Simulation summary

| compound | space group | case | theory | remark | result | experiment |
|---|---|---|---|---|---|---|
| monoclinic Ag₂Na₃H₅ | #12 | - | BEEF-vdW | - | formation enthalpy 0.16 eV/atom | - |
| NaLuTe2 | P-3m1 | - | HSE06 | - | calculated band-gap energy 2.01 eV | - |
| tetragonal CsBaBr₃ | #140 | - | SevenNet-0+D3(BJ) (machine-learned potential) | without LO-TO splitting | highest-frequency Γ mode without LO–TO splitting 137 cm⁻¹ | - |
| tetragonal ZrIn₂Si | #139 | - | r2SCAN | - | D(E) averaged from about 0.2 eV below to about 0.2 eV above EF 0.504 states/eV per atom; mean Fermi speed 5.696 10⁵ m/s; directionally averaged bare plasma frequency 5.469 eV; ab-plane unscreened plasma frequency 5.247 eV; c-axis unscreened plasma energy 5.887 eV; direction-averaged ρλ 11.68 10⁻¹⁶ Ω m² | - |
| Li2LaPd2 | Fmmm | - | optB88-vdW | - | volume per atom 19.6 Å^3/atom | - |
| cubic Zn₃Al | #221 | - | MS0 | - | volume per atom 14.6 Å^3/atom | - |
| hexagonal TaMoC₂ | #174 | - | SCAN | - | volume per atom 11.5 Å^3/atom | - |
| monoclinic lead oxalate (PbC₂O₄) | #15 | same cell size and shape as SnC₂O₄ | M11 | - | calculated band-gap energy 9.76 eV | - |
| hexagonal V₄N₂PAs | #187 | - | r2SCAN | - | volume per atom 11.3 Å^3/atom | - |
| ZrNi4In | F-43m | - | PBEsol | - | volume per atom 13.3 Å^3/atom | - |
| trigonal V₂PdCuS₄ | #164 | - | PET-MAD-S 1.6 (machine-learned potential) | without LO-TO splitting | highest-frequency Γ mode without LO–TO splitting 496 cm⁻¹ | - |
| tetragonal PdNi₂Al | #123 | at 7.5 gigapascals | r2SCAN | - | minimum optical phonon frequency ω_min at the Γ point (imaginary modes negative) 168.8 cm⁻¹ | - |
| antiperovskite Mn₃ZnN | - | - | MACE-MPA-0 (machine-learned potential) | - | volume per atom 11.1 Å^3/atom | volume = 11.88 Å³/atom (diffraction) |
| monoclinic Li₃Ag₂AuF₆ | #12 | - | HISS+SOC | - | calculated smallest valence-to-conduction band gap at the same k-point 4.046 eV; VRH shear modulus G 16.92 GPa; polycrystalline Young's modulus (Hill) 45.97 GPa; Poisson's ratio from the Hill-averaged bulk and shear moduli 0.358; longitudinal wave speed cL in a polycrystal 3.530 km s⁻¹; vt (polycrystal) 1.659 km s⁻¹ | - |
| tetragonal tungsten digermanide (WGe₂) | #139 | [110] axis strained by +1%, remaining dimensions unchanged | PBEsol | without LO-TO splitting | highest-frequency Γ mode without LO–TO splitting 268 cm⁻¹ | - |
| triclinic Ag₄S₃O₃ | #1 | - | r2SCAN | - | d_max from Ag to its first coordination shell 2.348 Å | - |